{"compound": "ordered Ti2Ge0.5Si0.5", "space_group": "I422", "method": "DFT (PBEsol)", "average volume per atom [A^3/atom]": 15.5}
{"compound": "MgAg2SnS4", "space_group": "P-42m", "system": "-2% biaxial strain in the (001) plane", "method": "rVV10", "average volume per atom [A^3/atom]": 24.2}
{"compound": "Li2ZnGeS4", "space_group": "I-42m", "method": "r2SCAN meta-GGA", "lowest zone-center optical phonon frequency (negative if imaginary) [1/cm]": 110.5}
{"compound": "KNbTe2", "space_group": "P-6m2", "method": "SCAN", "calculated lowest direct band-gap energy E_dir [eV]": 0.812}
{"compound": "Zn2CdSe2Te", "space_group": "Cmc21", "method": "optB86b-vdW", "average volume per atom [A^3/atom]": 26.7}
{"compound": "Zn3S2Te", "space_group": "I-4m2", "system": "-0.5% uniaxial strain along [001]", "method": "HSE06 hybrid DFT", "calculated lowest direct band-gap energy E_dir [eV]": 2.210}
{"compound": "Sr2CaSbBr2Cl", "space_group": "P4/mmm", "method": "PBEsol+D3", "average volume per atom [A^3/atom]": 33.4}
{"compound": "Cs2Bi2O5", "space_group": "P1", "method": "r2SCAN meta-GGA", "static refractive index n(0) averaged over directions": 1.912}
{"compound": "BaLuO6Br", "space_group": "P312", "method": "DFT (PBEsol)", "remark": "doubtful", "harmonic average of the effective mass of holes over crystal directions [mₑ]": 4.152}
{"compound": "BaP3", "space_group": "P21/c", "method": "DD-RSH-CAM+SOC", "calculated bandgap [eV]": 2.13}
{"compound": "tetragonal barium tungstate", "system": "-2% biaxial strain in the (001) plane", "method": "DFT (PBEsol)", "lowest zone-center optical phonon frequency (negative if imaginary) [1/cm]": 54.47, "average high-frequency dielectric constant": 3.582, "static refractive index n(0) averaged over directions": 1.893, "double refraction (n_e − n_o)": 0.004, "observed": "unstrained BaWO4 (I41/a): refractive index = 1.84"}
{"compound": "Hf4AgCu", "space_group": "P4/mmm", "method": "HSE06 hybrid DFT", "mean density of states in a window of roughly ±0.4 eV centred on E_F [states/eV per atom]": 0.371}